Calculated properties

Crystal	Symmetry	Theory	Remark	Result	measured
rhombohedral Al10 Fe4 Ni5	R$\bar{3}$m, #166	r2SCAN	-	maximum magnetic moment on an individual atom 0.94 μ_B; magnetization 0.00 T; absolute value of the spin polarization at E$_{F}$ 0.00 %; lowest energy among non-FM spin configurations, referenced to FM -144 meV per magnetic atom	-
rhombohedral Ag1 Cr1 Se2	R3m, #160	r²SCAN+rVV10	-	maximum magnetic moment on an individual atom 2.91 μ_B; magnetization 0.00 T; lowest energy among non-FM spin configurations, referenced to FM -2 meV per magnetic atom	ordered moment = 2.7 μB (for Cr, neutron diffraction), saturation moment per atom = 0.7 μB (hexagonal delafossite-type, polar R3m, single crystal, in a saturating field, pulsed-field magnetization)
triclinic Ba4 Mn3 O28 P8 Ti1	P1, #1	r²SCAN+U	the magnetic order is undecided	maximum magnetic moment on an individual atom 4.21 μ_B; magnetization 0.14 T; lowest energy among non-FM spin configurations, referenced to FM -5 meV per magnetic atom	-
orthorhombic Ba4 F2 Fe3 Ga1 La2 O12	Pmma, #51	r²SCAN+U	the magnetic order is undecided	maximum magnetic moment on an individual atom 3.93 μ_B; magnetization 0.00 T; lowest energy among non-FM spin configurations, referenced to FM -181 meV per magnetic atom	-